Computed values

Q: What does r²SCAN+rVV10 give for C₃N₄Ti₈ [C2/m]?
A: The shear modulus is 185 GPa and the Young's modulus is 449 GPa.

Q: What does r²SCAN+rVV10 give for a (101̄0)-oriented AsF₆Hg₃ surface [P3̄1m]?
A: The surface energy is 0.40 J/m2.

Task: estimate the r2SCAN result for a (101)-oriented AlFe₄Ni₁₅ surface [P4/mmm].
Answer: surface energy 2.75 J/m2

Q: What does r2SCAN give for parsonsite (O₁₀P₂Pb₂U)?
A: The volume is 15.5 Å³/atom.
When it is measured, the volume is 15.35 Å³/atom (diffraction).